Calculated properties

At the SevenNet-l3i5 (machine-learned potential) level, sphalerite (zinc sulfide) shows a V/N of 20.2 Å³ per atom. In the lab, it shows a volume of 19.09 Å³/atom (diffraction).